rock-salt RbF (space group Fm-3m) was studied in HSE06 (remark: without LO-TO splitting), where its highest Γ-point phonon frequency equals 140 cm-1. In experiments on it, the highest zone-centre phonon is 156 cm⁻¹ (far-infrared reflection). Within revTPSS, corundum-type Ti2O3 is found to have a mean atomic volume of 10.4 Å³/atom. Measurements on Ti2O3 (R-3c) find a volume of 10.53 Å³/atom (diffraction). alpha-NaVO3 was studied in r²SCAN, where its formation energy equals -2.46 eV per atom. Measurements on it find a formation enthalpy of -274.04 kcal/mol (298 K). CsCl-type LuPd was studied in HSEsol, where its formation energy equals -1.02 eV per atom.